With DFT (PBE), we obtain for InAlO$_{3}$ (Cm) (under biaxial strain of +1% in the (010) plane) a volume of 11.8 Å³/atom.
With DFT (PBE), we obtain for NiPt$_{3}$Pd$_{2}$Au$_{2}$ (Fmm2) a volume of 15.7 Å³/atom.
Calculations on WMo2ReSe8 (Pmm2) (-2% biaxial strain in the (010) plane) with GFN1-xTB (tight binding) (remark: doubtful: it relaxed to a cell whose proportions differ from the given one's by over 8%) yield a volume of 18.7 Å³/atom.
With DFT (PBEsol), we obtain for ordered W$_{0.75}$Mo$_{0.25}$ (P2/m) (under uniaxial strain of +1.5% in the [100] direction) a volume of 15.7 Å³/atom.
Calculations on HfSSe (P3m1) (+4.5% uniaxial strain along [0001]) with PBE+D3(BJ) yield a volume of 23.8 Å³/atom.
With DFT (r2SCAN), we obtain for ordered MgS$_{0.5}$Se$_{0.5}$ (P-4m2) a volume of 24.3 Å³/atom.
With DFT (r2SCAN), we obtain for zinc-blende gallium phosphide (F-43m) a volume of 20.2 Å³/atom. In experiments on it, the volume is 20.24 Å³/atom (diffraction).
With EAM (force field), we obtain for Fe$_{2}$CoPd (P4/mmm) (under uniaxial strain of -1.2% in the [001] direction) a volume of 12.4 Å³/atom.
Calculations on ScZnInO$_{4}$ (R3m) (under biaxial strain of +1.5% in the (0001) plane) with DFT (PBEsol) yield a volume of 12.8 Å³/atom.
Calculations on ordered Mg$_{0.5}$Zn$_{0.5}$Se (R3m) with PET-OMAD-S (machine-learned potential) yield a volume of 24.2 Å³/atom.
Calculations on Hf$_{2}$Zr$_{2}$C$_{3}$N (R3m) with PET-MAD-S 1.6 (machine-learned potential) yield a volume of 12.6 Å³/atom.
Calculations on Co3Cu3Sn2 (Pmm2) (-1.2% uniaxial strain along [100]) with DFT (PBEsol) yield a volume of 12.9 Å³/atom.